compound & symmetry & case & method & remark & result & measured \\
\hline
wurtzite AlSb & P63mc & - & PBEsol & - & cell volume per atom 29.2 A^3/atom & AlSb (F-43m): volume = 28.86 Å³/atom (diffraction) \\
Ge$_{7}$Si$_{5}$ & Cm & - & PBEsol & - & cell volume per atom 21.7 A^3/atom & - \\
Na$_{4}$HgAs$_{2}$ (sodium mercury arsenide) & R$\bar{3}$m & - & r2SCAN & - & ρ 3.737 g/cm^3; mean nearest-neighbour distance 2.775 angstrom; lattice parameter a 5.089 angstrom; length of lattice vector c 26.29 angstrom; d$_{avg}$ (As site to first-shell neighbours) 2.484 angstrom & - \\
TiZrO$_{4}$ (titanium zirconium oxide) & Cmmm & on the lattice of HfZrO4 & PW91 & - & wavenumber of the lowest-lying optical phonon at the Brillouin zone centre (negative if imaginary) -300.1 1/cm & - \\
In5N2Sb3 & I-4m2 & - & LDA & - & density of states N(E) averaged over approximately E$_{F}$ ± 0.2 eV 0.328 states/eV per atom & - \\
Ga$_{2}$AlN$_{3}$ (gallium aluminum nitride) & P3m1 & +1.6% uniaxial strain along [0001] & PBE0@PBE & - & calculated minimum vertical band gap 4.147 eV & Ga2AlN3 (alloy, P63mc): band gap = 4.09 eV (film, photoluminescence peak) \\
CdZnSeTe & Pmm2 & - & PET-OMat-S+D3(BJ) (machine-learned potential) & - & formation energy -0.32 eV per atom & - \\
Cd2SeTe & R-3m & - & r2SCAN & - & density of states N(E) averaged over approximately E$_{F}$ ± 0.2 eV 0.220 states/eV per atom; mean magnitude of the group velocity on the Fermi surface 4.504 10⁵ m/s & - \\
aluminium oxide & R$\bar{3}$ & - & PBE+D3(BJ) & - & ε$_{s}$ 9.6 & Al2O3 (phase not stated): static permittivity = 9 (293 K, at 60 Hz) \\
calcium trisulfide & Pmm2 & - & PBEsol & doubtful: the k-mesh, or the interpolation on it, may be too coarse & maximum first-shell bond length around calcium 2.880 angstrom & - \\
vacancy-ordered double perovskite rubidium hexabromoplatinate & - & - & MACE-MPA-0 (machine-learned potential) & - & isotropic shear modulus μ (Hill approximation) 6.34 GPa; VRH Young's modulus 16.14 GPa; C$_{11}$ 23.60 GPa; C$_{12}$ 5.92 GPa; C$_{44}$ 5.06 GPa; VRH Poisson's ratio 0.272 & - \\
HfMoTe$_{4}$ (hafnium molybdenum telluride) & - & 2D sheet & HSE06 & doubtful: the k-mesh, or the interpolation on it, may be too coarse & WF 5.57 eV & - \\